| compound | space group | system | theory | remark | result | measured |
|---|---|---|---|---|---|---|
| rock-salt ScN | Fm-3m | (001) surface, 11.3 Å film | PET-OMat-S (machine-learned potential) | - | surface energy σ 1.16 J m⁻² | - |
| chalcopyrite ZnSiP2 | I-42d | - | DFT-PBE | - | C44 70.54 GPa | - |
| (11-20) ordered AlP0.5As0.5 surface | P3m1, no. 156 | 11.8 Å thin film | DFT-PBEsol | - | surface energy σ 0.80 J m⁻² | - |
| NbRu2Al | Fm-3m | (110) surface, 4.4 Å film | DFT-PBE | - | calculated VBM–CBM gap 0.00 eV | - |
| (001) titanium(III) nitride surface | - | 6.4 Å thin film | rev-vdW-DF2 | - | workfunction 3.16 eV | TiN (Fm-3m): work function 3.9 eV (device electrode) |
| Ti2GeO6 | C222, no. 21 | - | DFT-PBE | doubtful | electron effective mass 1.58 m₀ | - |
| carborundum | I4/mmm, no. 139 | neutral Si-on-C antisite (Si(C)), biaxially strained by +2% in the (001) plane, cell of 32 atoms | DFT-PBE | - | DOS near E_F (about ±0.4 eV) 0.151 states/eV per atom | - |
| ordered Sc0.75In0.25N | I4/mmm, no. 139 | - | DFT-HSE06 | - | calculated maximum gap around the Fermi energy 1.600 eV; calculated E_gap (HOMO-LUMO) 1.600 eV | - |
| cubic CsPbBr3 | Pm-3m | - | DFT (LDA) | - | calculated VBM–CBM gap 1.35 eV | - |
| (010) TaNb2C3 surface | Immm, no. 71 | 9.0 Å thin film | DFT-r2SCAN | doubtful: it includes the strain energy of another functional's geometry | surface energy σ 1.57 J m⁻² | - |
| (010) GeSi2N4 surface | P21/m, no. 11 | 7.4 Å thin film | PBE+D3(BJ) | - | CBM depth below vacuum 4.75 eV | - |
| β-indium(II) selenide | - | two-dimensional (2D) nanosheet, 3L | rVV10 | - | calculated VBM–CBM gap 0.75 eV | bulk InSe (P63/mmc): band gap 1.28 eV |